Li2CoNi6Ga3 in I4/mmm, #139 | r2SCAN meta-GGA | ΔHf: -0.27 eV atom⁻¹
LaPt2B in P6_222, #180 | r2SCAN meta-GGA | ΔHf: -1.01 eV atom⁻¹
rock-salt ScSb in Fm-3m, #225 | DFT (PBEsol) | ΔHf: -0.99 eV atom⁻¹; vs observed: formation enthalpy -224 kJ/mol, or -1.161 eV/atom (298 K, direct synthesis calorimetry)
BaInNb2N5 in Pna2_1, #33 | r2SCAN meta-GGA | ΔHf: -0.92 eV atom⁻¹
BiNbO3 in Pmma | r²SCAN+rVV10 | ΔHf: -2.17 eV atom⁻¹
SiTe2Se2 in R-3m, #166 | r²SCAN+rVV10 | ΔHf: -0.14 eV atom⁻¹
Al2SiO5 in Pmmn, #59 | HSE06 hybrid DFT | ΔHf: -3.03 eV atom⁻¹; vs observed: Al2SiO5 (sillimanite, Pnma): formation enthalpy -623.7 kcal/mol, or -3.381 eV/atom (298 K)
CaC2 in I4/mmm | r2SCAN meta-GGA | ΔHf: -0.14 eV atom⁻¹; vs observed: formation enthalpy -59.8 kJ/mol (C11, 298 K)
LaHf3As4 in P-3m1, #164 | r²SCAN+rVV10 | ΔHf: -1.25 eV atom⁻¹
Zn2OSe in I-42d, #122 | r²SCAN+rVV10 | ΔHf: -1.15 eV atom⁻¹
CaAu3BiF2 in P21/m | r2SCAN meta-GGA | ΔHf: -1.76 eV atom⁻¹
Ga3Te2 in R-3m, #166 | r²SCAN+rVV10 | ΔHf: -0.31 eV atom⁻¹
CoNi in P-6m2, #187 | DFT (PBEsol) | ΔHf: 0.00 eV atom⁻¹
YNiSi in P-6m2, #187 | r2SCAN meta-GGA | ΔHf: -0.81 eV atom⁻¹
Sr2AlIrS5 in P21/c | r2SCAN meta-GGA | ΔHf: -1.54 eV atom⁻¹
Co3Rh5 in C2/m, #12 | DFT (PBEsol) | ΔHf: 0.11 eV atom⁻¹